| Crystal | Symmetry | System | Theory | Remark | Result | measured |
|---|---|---|---|---|---|---|
| In2Al2NAs3 | Amm2 | - | hybrid DFT (HSE06) | - | formation enthalpy -0.33 eV atom⁻¹ | - |
| Cd3ZnO4 | P-43m | - | HISS | - | theoretical band gap 2.03 eV | Cd3ZnO4 (alloy, Fm-3m): optical gap 2.8 eV |
| hexagonal YSi2 | - | - | DFT (LDA) | - | D(E) averaged from about 0.2 eV below to about 0.2 eV above EF 0.605 states/eV per atom; avg. Fermi velocity vF 6.636 10⁵ m/s | - |
| MoCu3N4 | No. 31 | - | DFT (r2SCAN) | without LO-TO splitting | top zone-centre optical mode 783 cm⁻¹ | - |
| Zn3Cd2MgO6 | No. 146 | - | DFT (r2SCAN) | - | length of lattice vector a 5.815 angstrom; c-axis lattice parameter 16.17 angstrom; density 5.696 g cm⁻³; average distance from each atom to its closest neighbor 1.996 angstrom | - |
| WHf3Te8 | P-6m2 | - | rVV10 | - | formation enthalpy -0.43 eV atom⁻¹ | - |
| InAg2BS4 | No. 82 | - | MVS | - | average electron effective mass 0.24 m₀ | - |
| Ga3BN2P2 | No. 156 | - | TM | - | formation enthalpy -0.25 eV atom⁻¹ | - |
| NiPt2CoSi2 | No. 160 | under biaxial strain of +1.5% in the (0001) plane | DFT (LDA) | - | D(E) averaged from about 0.2 eV below to about 0.2 eV above EF 0.325 states/eV per atom; strain energy 4.475 meV atom⁻¹; average of the two in-plane principal stresses (tension taken as positive) 3.495 GPa | - |
| Cd2Mg3ZnSe6 | P1 | - | DFT (r2SCAN) | - | formation enthalpy -1.12 eV atom⁻¹ | - |
| Mg4RbP3 | No. 123 | - | hybrid DFT (HSE06) | - | average electron effective mass 0.37 m₀ | - |
| CoB | No. 63 | - | DFT (r2SCAN) | - | D(E) averaged from about 0.2 eV below to about 0.2 eV above EF 0.323 states/eV per atom; avg. Fermi velocity vF 3.318 10⁵ m/s | - |
| AlGa2Mn3 | No. 65 | +3% [010]/[001] shear strain | DFT (PBEsol) | - | magnetic moment 1.18 μB per atom | - |
| ordered Ga0.2Al0.8N | No. 87 | uniaxial strain ε = +1.5% along [001] | evGW0@r²SCAN | - | theoretical band gap 5.08 eV | - |
| ordered Cd0.2Zn0.8Se0.8Te0.2 | No. 160 | under biaxial strain of -1.6% in the (11-20) plane | DFT (PBEsol) | - | theoretical band gap 0.00 eV | - |
| LiH | No. 225 | - | GW (G0W0@PBE) | - | theoretical band gap 4.78 eV | - |
| AlV3 | No. 123 | - | r²SCAN+rVV10 | - | volume 13.7 Å3/atom | - |
| MnSiO3 | No. 51 | - | DFT (r2SCAN) | not the ground state | magnetic moment 1.00 μB per atom | - |
| Sn2Rh3Ca | No. 183 | - | PET-OMat-S (machine-learned potential) | without LO-TO splitting | top zone-centre optical mode 232 cm⁻¹ | - |
| ordered Sr2.5Ca0.5MgAg2 | No. 139 | same cell size and shape as BaSr5Mg2Ag4 | hybrid DFT (HSE06) | - | D(E) averaged from about 0.4 eV below to about 0.4 eV above EF 0.700 states/eV per atom | - |
| α-quartz SiO2 | P3221 | +4.5% shear strain between [1-100] and [0001] | RS-DDH | - | theoretical lowest direct band-gap energy E_dir 10.37 eV | unstrained SiO2 (P42/mnm): optical gap 8.75 eV (single crystal, 290 K, optical absorption threshold) |
| Sr2TlIO6 | R3 | - | AM05 | - | one-third of the trace of the high-frequency dielectric tensor 4.013; long-wavelength index of refraction (isotropic average) 2.003; optical birefringence (extraordinary minus ordinary) -0.038 | - |
| Sr3Ti2ZrO9 | P-3m1 | +2.4% biaxial strain in the (0001) plane, other dimensions held | rigid-ion Morse (force field) | - | strain energy 17.56 meV atom⁻¹; average of the two in-plane principal stresses (tension taken as positive) 8.652 GPa | - |
| Cs2SiCl5Br | No. 107 | - | DFT (r2SCAN) | without LO-TO splitting | top zone-centre optical mode 400 cm⁻¹ | - |